Calculated properties

Crystal; Space group; Functional; Result; experiment
KBaSnNbO6; F-43m; DFT (r2SCAN); calculated smallest direct gap 3.85 eV; -
PdO2; Pnma, no. 62; hybrid DFT (HSE06); calculated smallest direct gap 2.25 eV; -
CaLa2Te4; I-42d, no. 122; hybrid DFT (HSE06); calculated smallest direct gap 1.85 eV; -
BaCu2O4; I41/a, no. 88; r2SCANh; "calculated smallest direct gap 1.95 eV; mass per unit volume 5.93 g/cm3; energy above the convex hull of competing phases 59 meV/atom"; -
AuBS2; I-42d, no. 122; hybrid DFT (HSE06); calculated smallest direct gap 2.71 eV; -
Cd3Sb2O8; P-1, no. 2; DFT (r2SCAN); calculated smallest direct gap 1.34 eV; -
MgTe; Fm-3m; HSEsol; "calculated smallest direct gap 3.15 eV; calculated band-gap energy (incl. SOC) 0.77 eV; mass per unit volume 4.92 g/cm3; energy above the convex hull of competing phases 28 meV/atom"; "MgTe (F-43m): band gap = 3.6 eV; MgTe (phase not stated): band gap = 3.49 eV; MgTe (wurtzite, P63mc): density = 3.85 g/cm³"
Be2PoTe; I-42d, no. 122; hybrid DFT (HSE06); "calculated smallest direct gap 2.36 eV; mass per unit volume 6.25 g/cm3; energy above the convex hull of competing phases 3 meV/atom"; -